DFT results

| crystal | symmetry | system | functional | remark | result | observed |
|---|---|---|---|---|---|---|
| rhombohedral zinc silicon nitride (ZnSiN2) | R3m | (0001)-plane biaxial strain: -2% | PBE | - | E_strained − E_unstrained 10.92 meV atom⁻¹; average in-plane stress (σxx + σyy)/2 (tensile > 0) -8.199 GPa | - |
| InGa3N3As | P3m1 | - | PBE | - | crystallographic density Dx 5.907 g/cm3; average nearest-neighbour interatomic distance 2.068 Å; cell parameter a 3.494 Å; lattice parameter c 11.72 Å; average distance from the N site to its 4 nearest neighbors 2.097 Å | - |
| rhombohedral lithium hexafluoroarsenate (LiAsF6) | R-3 | (0001)-plane biaxial strain: -0.8% | r2SCAN | doubtful: two programs disagree under PBEsol | cell parameter a 4.849 Å | unstrained LiAsF6 (R-3): a = 5.016, c = 13.028 Å (powder XRD) |
| trigonal K2BiAsSnS6 | P3 | - | r2SCAN | - | formation energy per atom -0.74 eV per atom | - |
| Al2PAs | Ima2 | - | PBE0@PBE | - | computed bandgap 2.61 eV | - |
| rutile WO2 | P42/mnm | - | PBEsol | doubtful: it includes the strain energy of another functional's geometry | formation energy per atom -1.95 eV per atom | WO2 (monoclinic, P21/c): formation enthalpy = -589.5 kJ/mol, or -2.037 eV/atom (298 K) |
| monoclinic CrVB7C | Pm | (001) in-plane biaxial strain of +2.25%, no out-of-plane cell relaxation | MACE-MPA-0 (machine-learned potential) | - | E_strained − E_unstrained 14.82 meV atom⁻¹; average in-plane stress (σxx + σyy)/2 (tensile > 0) 13.26 GPa | - |
| cubic SnSi7 | P-43m | (001)-plane biaxial strain: -0.5% | GFN1-xTB (tight binding) | without LO-TO splitting | maximum zone-center phonon frequency (no LO-TO splitting) 444 cm-1 | - |
| tetragonal In4NP2Sb | P-4m2 | +4.5% [001]/[100] shear strain | PBE | doubtful | electronic density of states near the Fermi level (within about 0.2 eV) 0.108 states/eV per atom | - |
| HfSi2O6 | C222 | - | SCAN | - | computed lowest direct bandgap 5.539 eV | - |
| tetragonal tungsten diarsenide (WAs2) | I4/mmm | - | PBE+D3(BJ) | without LO-TO splitting | maximum zone-center phonon frequency (no LO-TO splitting) 211 cm-1 | - |
| PdPt5Ge3 | Amm2 | - | PET-MAD-S 1.6 (machine-learned potential) | - | V/N 15.6 Å^3/atom | - |